DFT results

CoPSe [P2$_1$3, No. 198] by DFT-LDA → computed smallest direct gap 1.175 eV
F$_6$MgTi [Fm$\bar{3}$m, No. 225] by HSE → computed smallest direct gap 6.936 eV
CSe2 [Cmce], at 6 GPa by SCAN+rVV10 → computed smallest direct gap 1.229 eV
tetradymite (Bi2Te2S) [R-3m], +1.12% shear strain between [1-100] and [0001] by M06-HF → computed smallest direct gap 5.213 eV; vs observed: unstrained Bi2Te2S (R-3m): band gap 0.22 eV (polycrystal, from the Seebeck coefficient against temperature)
Al$_2$O$_3$ [Pnma, No. 62] by HSE → computed smallest direct gap 5.511 eV; vs observed: Al2O3 (α, R-3c): band gap 8.7 eV (single crystal)
CaNaSb [F$\bar{4}$3m, No. 216], at the lattice parameters of NaCaAs by HSE → computed smallest direct gap 2.461 eV
Hg$_2$MgTe$_3$ [I$\bar{4}$m2, No. 119] by HISS → computed smallest direct gap 1.165 eV
MoO$_6$Zn$_3$ [R3, No. 146] by RS-DDH → computed smallest direct gap 3.413 eV